First-principles data

r²SCAN predicts that Zr3Ni4Ge2 [P-62m] has a volume of 15 Å³ per atom.
r²SCAN predicts that Tl4As2O7 [P-3m1] has a volume of 18 Å³ per atom.
r2SCAN+rVV10 predicts that Tl2BaTe2 [R-3m] has a volume of 38 Å³ per atom.
r²SCAN gives CaMnPd6 [P4/mmm] a volume of 16 Å³ per atom.
r²SCAN predicts that Ni2PtCu3 [R-3m] has a volume of 12 Å³ per atom.
r²SCAN predicts that Cs2(H3PO4)(SeO4) [P21/c] has a volume of 16 Å³ per atom.
r²SCAN gives HfTi4Sn [P6/mmm] a volume of 19 Å³ per atom.
r²SCAN gives Sr2ZnGa [P4/mmm] a volume of 29 Å³ per atom.
r²SCAN predicts that AcPdPt2Ga2 [P-3m1] has a volume of 20 Å³ per atom.
r²SCAN gives Mn6FeRu5 [Immm] a volume of 13 Å³ per atom.
r²SCAN gives Sr2NiRhZn6 [Fm-3m] a volume of 21 Å³ per atom.
r2SCAN+rVV10 predicts that C19H6F6O6 [P21] has a volume of 11 Å³ per atom.
r²SCAN predicts that ZrNb4Ru5 [P4/mmm] has a volume of 16 Å³ per atom.
r²SCAN gives CrCoGe [P63/mmc] a volume of 12 Å³ per atom. In experiments on it, the volume is 12.43 Å³/atom (300 K, diffraction).
r2SCAN+rVV10 predicts that Tl4Y3PuTe8 [R-3m] has a volume of 34 Å³ per atom.
r²SCAN gives LaTm3S6 [P21/m] a volume of 23 Å³ per atom.